First-principles data

Calculations on rhombohedral CrB3 in R-3m, no. 166 with LDA yield a mean atomic volume of 7.6 Å³/atom. With r²SCAN+rVV10, we obtain for rhombohedral graphite (C) in R-3m (-1% uniaxial strain along [11-20]) a mean atomic volume of 8.6 Å³/atom. Measurements on unstrained C (R-3m) find a volume of 8.74 Å³/atom (diffraction). With PET-OMAD-S (machine-learned potential), we obtain for tetragonal ordered BaS0.25Se0.75 in P4/mmm, no. 123 a mean atomic volume of 34.5 Å³/atom. With LDA, we obtain for Sn2PtS3Se3 in P3m1 (remark: doubtful: it relaxed to a cell whose proportions differ from the given one's by over 8%) a mean atomic volume of 21.4 Å³/atom. Calculations on Ta2WN3 in P-62c with GGA-PBEsol yield a mean atomic volume of 11.0 Å³/atom. Calculations on orthorhombic BaSrMgAs2 in Cmc21, no. 36 (at 1.5 GPa) with r²SCAN yield a mean atomic volume of 29.5 Å³/atom. With SevenNet-l3i5 (machine-learned potential), we obtain for Mo3W3Pt2 in R32 a mean atomic volume of 15.9 Å³/atom. Calculations on tetragonal CuAlSnTe4 in I-4, no. 82 with AM05 yield a mean atomic volume of 30.9 Å³/atom. With BEEF-vdW, we obtain for tetragonal LaZnAl3 in I-4m2, no. 119 a mean atomic volume of 20.9 Å³/atom. Calculations on orthorhombic Na4Au2PAs in Amm2, no. 38 with PET-OMat-S (machine-learned potential) yield a mean atomic volume of 22.8 Å³/atom. With SevenNet-l3i5 (machine-learned potential), we obtain for tetragonal CaPdAlSi2 in I-4m2, no. 119 a mean atomic volume of 17.8 Å³/atom. Calculations on orthorhombic ordered BaSe0.25Te0.75 in Cmmm, no. 65 (+0.8% biaxial strain in the (001) plane) with GGA-PBEsol yield a mean atomic volume of 40.5 Å³/atom. With r²SCAN, we obtain for trigonal InGaPSb in P3m1, no. 156 a mean atomic volume of 27.4 Å³/atom. Calculations on HfRuCuSi2 in I-4m2 with MACE-MPA-0 (machine-learned potential) yield a mean atomic volume of 14.8 Å³/atom. With r²SCAN, we obtain for tetragonal LaAuGa2Al4 in P4/mmm, no. 123 a mean atomic volume of 19.4 Å³/atom. With GGA-PBEsol, we obtain for rhombohedral MgHg2Zn4O7 in R3m, no. 160 a mean atomic volume of 13.1 Å³/atom. With MS1, we obtain for rhombohedral ordered Mg0.25Cd0.75Se in R3m, no. 160 a mean atomic volume of 28.5 Å³/atom. Calculations on GaAl3Sb4 in R3m with PET-MAD-S 1.6 (machine-learned potential) yield a mean atomic volume of 29.4 Å³/atom. Calculations on orthorhombic Ga3PAs2 in Cmc21, no. 36 with r²SCAN+SOC yield a mean atomic volume of 21.9 Å³/atom. With r²SCAN+D3(BJ), we obtain for tetragonal MgAl2Se4 in I-4, no. 82 a mean atomic volume of 25.0 Å³/atom. With PET-OMAD-S (machine-learned potential), we obtain for monoclinic Zn2HgBiI3 in Pm, no. 6 (remark: doubtful: it relaxed to a cell whose proportions differ from the given one's by over 8%) a mean atomic volume of 38.4 Å³/atom. With rVV10, we obtain for trigonal Ge2SnS3Se3 in P3m1, no. 156 a mean atomic volume of 23.2 Å³/atom. With vdW-DF3-opt1, we obtain for cuprite Cu2O (at 2 GPa) a mean atomic volume of 12.5 Å³/atom. Experimentally, Cu2O (Pn-3m) at ambient pressure has a volume of 12.97 Å³/atom (diffraction). With GGA-PBEsol, we obtain for triclinic HfScAu8Zn2 in P-1, no. 2 (at 3 GPa) a mean atomic volume of 16.7 Å³/atom. With HSE06, we obtain for cubic In2MnHgF6 in Fm-3m, no. 225 a mean atomic volume of 20.3 Å³/atom. Calculations on cubic Rb2NaRhF6 in Fm-3m, no. 225 with PET-OMAD-S (machine-learned potential) yield a mean atomic volume of 15.3 Å³/atom. In experiments on it, the volume is 15.31 Å³/atom (diffraction). Calculations on trigonal Mg2Al2Te4Se in P-3m1, no. 164 with r²SCAN+D3(BJ) yield a mean atomic volume of 28.3 Å³/atom. Calculations on Mn2VO4 in C2/m with HISS (remark: not the ground state) yield a mean atomic volume of 12.0 Å³/atom. With PET-OMat-S (machine-learned potential), we obtain for monoclinic Ge in P21/m, no. 11 a mean atomic volume of 24.8 Å³/atom. In the lab, Ge (Fd-3m) shows a volume of 22.63 Å³/atom (298 K, diffraction). With SevenNet-l3i5 (machine-learned potential), we obtain for Y3SiC in Pm-3m a mean atomic volume of 22.8 Å³/atom. With GGA-PBEsol, we obtain for Mg3HfZr2Ir3In3 in Imm2 a mean atomic volume of 17.6 Å³/atom. With r²SCAN, we obtain for orthorhombic Ti2NbAl9 in Fmmm, no. 69 a mean atomic volume of 15.7 Å³/atom.